Simulation summary

Cd₂SnSe₄ [#42] by DFT (PBEsol) → effective mass of electrons 0.12 m_e
ordered InTe₀.₂₅Se₀.₃₇₅S₀.₃₇₅ [#8] by MS1 (remark: doubtful: it includes the strain energy of another functional's geometry) → E_f -0.47 eV/atom
Mg₂GaPN₄ [#31] by DFT (PBEsol) → average high-frequency dielectric constant 4.726, directionally averaged long-wavelength refractive index 2.174
LiSc₂RuO₆ [#14], substitutional Ca impurity at the Sc site, on 1 of 8 sublattice sites by DFT (r2SCAN) (remark: not the ground state) → total spin moment m_s of the cell 11 μB, max. atomic spin moment m_s 1.644 μB
ZrTiAg [#107] by PET-OMat-S (machine-learned potential) → mean atomic volume 19.4 Å³/atom
brannerite-type UTi₂O₆ by DFT (r2SCAN) (remark: doubtful: it includes the strain energy of another functional's geometry) → E_f -3.50 eV/atom [experiment: formation enthalpy = -2978 kJ/mol (for the composition U₀.₉₇Ti₂.₀₃O₆, at 298 K, by oxide melt solution calorimetry)]
Nb₆Mo₅Mn [#71], neutral interstitial H, supercell size: 24 atoms by hybrid DFT (HSE06) → DOS near E_F (about ±0.4 eV) 0.527 states/eV per atom
wurtzite-derived Mg₂SbN₃, (100) slab, 5.1-Å-thick slab by vdW-DF3-opt2 → EA 3.64 eV
CaIrO3-type MgGeO₃, substitutional C impurity at the O site (4-fold site), on 1 of 30 sublattice sites by mTASK → total spin moment m_s of the cell 2 μB, max. atomic spin moment m_s 0.891 μB
YbNi₂B₂C [#139], (100) slab, 6.9-Å-thick slab by DFT (r2SCAN) → mean nearest-neighbour distance 1.816 angstrom, z_max − z_min of the slab's atomic positions 5.433 angstrom, shortest interatomic distance d_min 1.444 angstrom
monoclinic Lu₂O₃, (100) slab, 17.9-Å-thick slab by hybrid DFT (HSE06) → EA 1.49 eV [experiment: Lu2O3 (Ia-3): electron affinity = 2 eV]
Sc₂HfIn [#123], (110) slab, 6.9-Å-thick slab by DFT (LDA) → DOS near E_F (about ±0.2 eV) 1.254 states/eV per atom